Within LDA, P incorporated on the O sublattice (P_O) (site 7 of 9) in α-La2W2O9 (1 out of 18) (remark: doubtful: it includes the strain energy of another functional's geometry) is found to have a substitution energy of 6.81 eV.
rock-salt HfN (Fm-3m) was studied in SevenNet-l3i5 (machine-learned potential), where its volume equals 11.7 Å³/atom. Measurements on HfN (Fm-3m) find a volume of 11.53 Å³/atom (diffraction).
A neutral Nb vacancy (V_Nb) in a sheet of NbMoSe4 (calculated in a cell of 36 atoms) was studied in HSE06, where its work function equals 5.55 eV.
N incorporated on the O sublattice (N_O) in GdCu2O4 (I4_1/a, no. 88) (1 out of 16) was studied in PBEsol, where its lattice constant a equals 5.667 Å, its lattice constant c equals 9.558 Å, its mean distance from the doped site to its 2 nearest neighbours equals 1.844 Å and its change in volume per atom equals 0.024 %.
Within rev-vdW-DF2, Cd incorporated on the Ti sublattice (Cd_Ti) in 1T-TiS2 (P-3m1, no. 164) (1 out of 9) (remark: doubtful: it includes the strain energy of another functional's geometry) is found to have a substitution energy of 4.95 eV.
Within HSE06, AgCu8Se6 (R-3, no. 148) is found to have a density of states within about 0.4 eV of the Fermi level of 0.408 states/eV per atom.
A neutral native Sr interstitial (Sr_i) in SrAg3Se3 (R-3, no. 148) (vs. pure elements, 28 atoms/cell) was studied in PET-OMAD-S (machine-learned potential), where its formation energy equals -5.01 eV.
Li substituting for Fe (next to 8 Fe) in Fe11Si5 (Pm-3m) (1 in 22) was studied in PBEsol, where its substitution energy equals 0.13 eV.